{"formula": "InO4Ru", "sg": "P2/c, #13", "xc": "HSE", "remark": "not the ground state", "volume per atom [Å³ per atom]": 11.6}
{"formula": "Pd4AgAu2", "sg": "C2/c", "xc": "PET-OMAD-S (machine-learned potential)", "volume per atom [Å³ per atom]": 15.5}
{"formula": "AsLi9Sb2", "sg": "Immm, #71", "xc": "GGA-PBEsol", "volume per atom [Å³ per atom]": 16.1}
{"formula": "Na5AuBr4", "sg": "C2/m", "xc": "HSE", "volume per atom [Å³ per atom]": 27.1}
{"formula": "Hf3OTa", "sg": "R-3m, #166", "xc": "SevenNet-l3i5 (machine-learned potential)", "volume per atom [Å³ per atom]": 17.3}
{"formula": "CaGeMg", "sg": "P4/nmm, #129", "xc": "HSE", "volume per atom [Å³ per atom]": 23.8}
{"formula": "Cu2PdTi2", "sg": "P4/nmm, #129", "xc": "r²SCAN", "volume per atom [Å³ per atom]": 14.2}
{"formula": "CoNi7", "sg": "Fm-3m", "xc": "PET-OMat-S (machine-learned potential)", "volume per atom [Å³ per atom]": 10.8}
{"formula": "BCrF6In", "sg": "P1, #1", "xc": "GGA-PBEsol", "volume per atom [Å³ per atom]": 16.4}
{"formula": "ordered In0.2Ga0.2Al0.6P", "sg": "Imm2, #44", "xc": "r²SCAN", "volume per atom [Å³ per atom]": 21.4}
{"formula": "Mg2S3Se2TeZn4", "sg": "Cm, #8", "xc": "MACE-MPA-0 (machine-learned potential)", "volume per atom [Å³ per atom]": 23.9}
{"formula": "HfS2Se10Zr5", "sg": "P1, #1", "xc": "rev-vdW-DF2", "volume per atom [Å³ per atom]": 24.7}
{"formula": "PbGe2Si5", "sg": "Fmm2", "xc": "r²SCAN", "volume per atom [Å³ per atom]": 22.7}
{"formula": "cristobalite-type germanium dioxide", "sg": "P41212, #92", "experiment": "GeO2 (P42/mnm): volume = 9.26 Å³/atom (diffraction)", "xc": "HSE", "volume per atom [Å³ per atom]": 15.6}
{"formula": "Hf2Ir3Sc2", "sg": "C2/m, #12", "xc": "GGA-PBEsol", "volume per atom [Å³ per atom]": 18.6}
{"formula": "ordered Ta0.5Nb0.5C", "sg": "P4/mmm, #123", "xc": "r²SCAN", "volume per atom [Å³ per atom]": 11.3}
{"formula": "As2BaMnO8", "sg": "C2/m, #12", "xc": "r²SCAN", "remark": "not the ground state", "volume per atom [Å³ per atom]": 14.0}
{"formula": "HfSe3Zr", "sg": "R-3, #148", "xc": "r²SCAN", "volume per atom [Å³ per atom]": 23.5}
{"formula": "AlAsSZn", "sg": "R3m, #160", "xc": "r²SCAN", "volume per atom [Å³ per atom]": 21.3}
{"formula": "ordered SnTe0.125S0.875", "sg": "Cm, #8", "xc": "rev-vdW-DF2", "volume per atom [Å³ per atom]": 25.9}
{"formula": "ordered PtS1.5Se0.5", "sg": "C2/m, #12", "xc": "HSE06+D3", "volume per atom [Å³ per atom]": 20.7}
{"formula": "Be4FeRu3Si4", "sg": "Imm2, #44", "xc": "SevenNet-0 (machine-learned potential)", "volume per atom [Å³ per atom]": 11.1}
{"formula": "CsYSnCl6", "sg": "P312", "xc": "GGA-PBEsol", "volume per atom [Å³ per atom]": 36.7}
{"formula": "BaGaPdSr", "sg": "R3m, #160", "xc": "r²SCAN", "volume per atom [Å³ per atom]": 36.5}
{"formula": "CoNiAl12", "sg": "P-1", "xc": "r²SCAN", "volume per atom [Å³ per atom]": 15.1}
{"formula": "BiBrO2Sr", "sg": "P21/m, #11", "experiment": "BiBrO2Sr (Cmcm): volume = 20.88 Å³/atom (diffraction)", "xc": "HSE", "volume per atom [Å³ per atom]": 23.3}
{"formula": "AgCo2Cu", "sg": "R-3m, #166", "xc": "EAM (force field)", "volume per atom [Å³ per atom]": 13.0}
{"formula": "Ca3PtAl3Sn2", "sg": "P-62m", "xc": "GGA-PBEsol", "volume per atom [Å³ per atom]": 22.0}
{"formula": "Cu2GeSe3 (copper germanium selenide)", "sg": "Cmc21, #36", "experiment": "Cu2GeSe3 (Cc): volume = 21.48 Å³/atom (293 K, diffraction)", "xc": "HSE", "volume per atom [Å³ per atom]": 21.9}
{"formula": "Sb2Se3 (antimony selenide)", "sg": "P-3m1, #164", "experiment": "Sb2Se3 (Pnma): volume = 26.92 Å³/atom (diffraction)", "xc": "PET-MAD-S 1.6+D3(BJ) (machine-learned potential)", "volume per atom [Å³ per atom]": 27.4}
{"formula": "AsS4Ti", "sg": "P2/m, #10", "xc": "r2SCAN+D3(BJ)", "volume per atom [Å³ per atom]": 19.8}
{"formula": "AuSnAs", "sg": "P3m1", "xc": "SevenNet-0 (machine-learned potential)", "volume per atom [Å³ per atom]": 23.0}